First-principles data

r²SCAN0 run on AgBiP2S6 (P-1, triclinic), on the r2SCAN+rVV10 structure finished: calculated lowest direct bandgap = 2.99 eV [expt.: band gap = 1.7 eV (powder, 295 K, diffuse reflectance)]
HSE06 run on Heusler Cu2MnIn finished: magnetization M = 1.12 Bohr magnetons per atom [expt.: saturation moment per atom = 0.988 μB (L2_1)]
LDA run on monoclinic Li2ZrO3 (C2/c) finished: cell volume per atom = 9.6 Å³/atom
r²SCAN+rVV10, corrected for spin-orbit coupling run on InI (indium monoiodide) (Cmcm, orthorhombic) finished: calculated bandgap = 1.19 eV
r²SCAN+D4 run on hcp Tm (P63/mmc) (remark: 4f moments left out) finished: spin contribution to the Tm magnetic moment = 0.34 μ_B [expt.: ordered moment = 7 μB (hexagonal, for Tm, neutron diffraction)]
PBEsol run on Cs3Bi2I6Cl3 (P-3m1, trigonal) finished: heat of formation = -1.14 eV atom⁻¹
rVV10 run on ferberite (ferrous tungstate) finished: cell volume per atom = 11.3 Å³/atom [expt.: volume = 11.26 Å³/atom (diffraction)]
optB88-vdW run on orthorhombic indium orthovanadate finished: a-axis lattice constant = 5.794 Å, cell length b = 8.542 Å, lattice constant c = 6.675 Å [expt.: a = 5.733, b = 8.501, c = 6.559 Å (powder XRD, on the paper's own axes)]
LAK run on rock salt calcium monoselenide (remark: without LO-TO splitting) finished: highest phonon wavenumber at q = 0 (without LO–TO splitting) = 176 cm⁻¹ [expt.: highest zone-centre phonon = 168 cm⁻¹ (single crystal, infrared reflection)]
r²SCANh run on δ-yttrium(II) hydride (Fm-3m, cubic) finished: cell volume per atom = 11.7 Å³/atom [expt.: volume = 12.02 Å³/atom (diffraction)]
PBEsol run on BaGd2ZnO5 (Pnma, orthorhombic) finished: heat of formation = -2.91 eV atom⁻¹
vdW-DF-cx run on CdCl2-type nickelous chloride (remark: in its own antiferromagnetic order) finished: magnetization M = 0.00 Bohr magnetons per atom
r²SCANh run on (NH4)6Sb4(SO4)3F12 (P3, trigonal) finished: heat of formation = -1.32 eV atom⁻¹
optB86b-vdW run on face-centered cubic nickel finished: bulk modulus K = 214 GPa [expt.: bulk modulus = 186 GPa (isothermal)]
vdW-DF2 run on zinc-blende CdTe (F-43m) finished: long-wavelength transverse optical (TO) phonon frequency = 119 cm⁻¹ [expt.: zone-centre TO phonon = 140 cm⁻¹ (single crystal, 293 K, polished on pitch, infrared reflectivity)]
optB86b-vdW run on samarium monoaluminate perovskite finished: a-axis lattice constant = 5.310 Å, cell length b = 7.493 Å, lattice constant c = 5.297 Å [expt.: a = 5.29, b = 7.474, c = 5.291 Å (diffraction, on the paper's own axes)]